Simulation summary

In the lab, SnTe (Fm-3m) shows a bulk modulus of 43.3 GPa (cubic, single crystal, 250 K, from single-crystal elastic constants).
Q: What does r²SCAN+rVV10 give for rock-salt tin(II) telluride (Fm$\bar{3}$m, No. 225)?
A: The bulk modulus B$_{0}$ is 47 GPa.

Task: estimate the HSE03 result for PtCo$_{2}$Te$_{6}$(11$\bar{2}$0) (P$\bar{3}$1m, No. 162) (6.7 Å film).
Answer: computed band gap 0.00 eV

When Ag3AsS3 (R3c) is measured, the optical gap is 2.01 eV (with the transitions taken as indirect, at an unstated temperature, from a Tauc plot).
Task: estimate the HSE06 result for proustite (silver thioarsenite).
Answer: computed band gap 1.92 eV

Task: estimate the r2SCAN result for a Sn$_{\mathrm{As}}$ center in CuSrAs (P6$_{3}$/mmc, No. 194) (12.5% Sn).
Answer: lattice constant a 4.266 Å, lattice parameter c 8.720 Å, average distance from the impurity site to the 3 nearest atoms 2.553 Å and ΔV/V (per-atom volumes) 2.672 %

Task: estimate the HSEsol result for Bi3S4 (R-3m).
Answer: computed band gap 0.00 eV

Task: estimate the r²SCAN+D3(BJ) result for NaH$_{2}$I (P2$_{1}$/m, No. 11).
Answer: lattice constant a 4.421 Å, cell parameter along the b axis 4.447 Å and lattice parameter c 9.395 Å

Q: What does r2SCAN give for a Pb$_{\mathrm{In}}$ center (site 1 of 6) in GaIn$_{6}$As$_{5}$Sb$_{2}$ (Cm, No. 8) (1 in 18)?
A: The lattice constant a is 7.580 Å, the cell parameter along the b axis is 4.374 Å, the lattice parameter c is 25.34 Å, the average distance from the impurity site to the 4 nearest atoms is 2.857 Å and the ΔV/V (per-atom volumes) is 0.986 %.

Q: What does LDA give for a V$_{\mathrm{Sn}}^{×}$ center (next to 4 Sn) in ordered Sn$_{0.375}$Si$_{0.625}$ (P3m1, No. 156) (32-atom cell, Sn-rich) (remark: doubtful: it includes the strain energy of another functional's geometry)?
A: The formation energy E$_{f}$ is 0.69 eV.

Task: estimate the HSE06 result for In$_{4}$CaSr$_{2}$O$_{9}$ (R32, No. 155).
Answer: V/N 14.4 Å^3/atom

Q: What does MACE-MPA-0 (machine-learned potential) give for the (100) surface of VCo3Ni4 (I4/mmm) (6.9 Å film)?
A: The surface formation energy is 2.53 J m⁻².

Q: What does PBEsol give for ordered Al$_{0.75}$Ga$_{0.25}$BiS$_{2}$ (P$\bar{1}$, No. 2)?
A: The formation energy per atom is -0.72 eV atom⁻¹.

Q: What does r²SCAN-L give for HfTi4W (Cmmm)?
A: The V/N is 18.0 Å^3/atom.